Computed values

Calculations on a free-standing 2D crystal of PtNbS4 (biaxially strained in plane by +2.4%) with GFN1-xTB (tight binding) yield a calculated band gap of 0.00 eV.
Calculations on NiIrTi2Si2 (space group No. 11) (under uniaxial strain of -0.75% in the [001] direction) with PBE yield a calculated band gap of 0.00 eV.
With PBE0, we obtain for Cu2InGaO4 (space group C2/m) (at 5 GPa) a calculated band gap of 2.78 eV.
Calculations on Pb8S3Se5 (space group No. 47) with r2SCAN yield a calculated band gap of 0.59 eV.
Calculations on Al2ScYO6 (space group No. 14) with LAK yield a calculated band gap of 4.05 eV.
With HSE06@PBE, we obtain for AlGa3N4 (space group No. 8) ((010) plane strained biaxially by -2%) a calculated band gap of 3.66 eV. In the lab, AlGa3N4 (alloy, P63mc) shows a band gap of 3.95 eV (film, 106 nm, 300 K, spectroscopic ellipsometry).
Calculations on carbon dioxide (space group No. 180) with r2SCAN (remark: doubtful) yield a calculated band gap of 7.09 eV.
With HSE06, we obtain for Rb2P3 (space group Fmmm) a calculated band gap of 1.38 eV.
Calculations on H3Cu2O3Br (space group R-3m) (on the lattice of H3Cu2O3Cl) with rSCAN yield a calculated band gap of 0.00 eV.
Calculations on boron nitride (space group No. 216) (P = 3 GPa) with HSE06@PBE yield a calculated band gap of 5.88 eV. In the lab, BN (zincblende, F-43m) at ambient pressure shows a band gap of 6.4 eV (300 K, indirect).
With PBEsol, we obtain for vacancy-ordered double perovskite cesium tin(IV) chloride (space group No. 225) (+2.4% equibiaxial strain in (001), other strain components zero) a calculated band gap of 2.66 eV. In the lab, unstrained Cs2SnCl6 (vacancy-ordered double perovskite, Fm-3m) shows a band gap of 3.9 eV.
Calculations on aluminum telluride (space group No. 146) with HSE06@PBE yield a calculated band gap of 1.31 eV. Experiment gives Al2Te3 (phase not stated) a band gap of 2.5 eV.